Simulation summary

Compound; Space group; Theory; Volume [Å³ per atom]; observed
monoclinic TaBiBa2O6; C2/m; r2SCAN+rVV10; 16; -
GeAsSe; Pnna; HSE06+D3; 24; volume 24.94 Å³/atom (diffraction)
orthorhombic Zn3Ag2Ba; Cmcm; r2SCAN; 21; -
orthorhombic Ni3Sc4Si; Pmm2; r2SCAN; 17; -
triclinic Hf6Sr24O35Se; P1; r2SCAN; 16; -
Sr2TaO3N; Immm; r2SCAN; 15; -
bismuth-I; -; r2SCAN; 37; volume 35.38 Å³/atom (diffraction)
orthorhombic Ti5GeSi2; Cmcm; r2SCAN; 16; -
rhombohedral Nb15SnBa24O64; R3m; r2SCAN; 17; -
La2PI2; P-3m1; r2SCAN+rVV10; 35; -
orthorhombic ZnAu3Ba3; Cmcm; r2SCAN+rVV10; 30; -
YMnIr; Imma; r2SCAN+rVV10; 18; -
cubic InTlCs2I6; Fm-3m; r2SCAN+rVV10; 46; -
monoclinic Hg3SeS2; Cc; HSE06+D3; 26; -
monoclinic V3AlO9; C2/c; r2SCAN; 15; -
monoclinic OsCa2Si2; C2/m; r2SCAN; 21; -
tetragonal ordered Ga2Ge0.875Si0.125S; I-4; r2SCANh; 22; -
orthorhombic Zn2CdTe2Se; Cmc21; r2SCAN+rVV10; 28; -
In2SiTe; I-42d; r2SCAN+rVV10; 32; -
hexagonal PdMgSm; P-62m; r2SCAN; 22; -
monoclinic NbGa4O8; C2/m; r2SCAN; 11; -
triclinic MoLuO4; P-1; HSE06; 13; -
orthorhombic AlMgSi; Pnma; PBEsol; 18; -
triclinic ordered Sb2Se2.25S0.75; P-1; HSE06+D3; 25; -
GeSe; Cmcm; r2SCAN+D4; 23; GeSe (Pnma): volume 22.91 Å³/atom (diffraction)
Ca8BiTa11O38; P2; r2SCANh; 14; -
α-ditungsten carbide; P-3m1; r2SCAN; 12; -
Li2Sr3Sn5; Cmcm; r2SCAN; 29; -
triclinic Zn4Cr3WP8O28; P1; r2SCAN+U; 11; -
Gd5Pb3; P63/mcm; r2SCAN+rVV10; 30; -
Sr3CaTi4O12; P4/mmm; HSE06; 12; -
orthorhombic RhRu6Ta5; Immm; PBEsol; 15; -